Crystal & Symmetry & Theory & V/N [Å³ per atom] & observed \\
\hline
GaAlAsP & I212121 & PW91 & 22.3 & - \\
HfSn3O8 & C2/m & LDA & 12.0 & - \\
Al$_6$GaIn & Immm & PBEsol & 17.5 & - \\
SSeZn$_2$ & P-4m2 & SevenNet-l3i5+D3(BJ) (machine-learned potential) & 21.1 & - \\
Ga5AlP3As3 & Pm & PBEsol & 21.4 & - \\
B$_4$LaRu$_6$Y & P6/mmm & MACE-MPA-0 (machine-learned potential) & 13.7 & - \\
As$_2$K$_2$Pd & Cmcm & r2SCAN & 28.3 & - \\
CdIn$_3$Pt$_2$Zn$_2$ & I4mm & PBEsol & 17.9 & - \\
scandium tantalate (ScTaO$_4$) & Pc & PBEsol & 10.8 & - \\
ZrNbN2 & P4/mmm & SevenNet-0 (machine-learned potential) & 11.8 & - \\
AuLiSn$_2$ & P-3m1 & PET-OMat-S (machine-learned potential) & 23.3 & - \\
nickel monoaluminide (NiAl) & P2$_1$3 & PBE & 12.4 & NiAl (Pm-3m): volume = 11.96 Å³/atom (diffraction) \\
YIrC2 & Amm2 & optB88-vdW & 13.6 & - \\
HfTiGe2 & Amm2 & PET-OMat-S (machine-learned potential) & 17.6 & - \\
Cd$_2$O$_6$SnTi & R3 & MACE-MPA-0 (machine-learned potential) & 12.9 & - \\
skutterudite rhodium triantimonide & - & r2SCAN & 25.2 & volume = 24.59 Å³/atom (diffraction) \\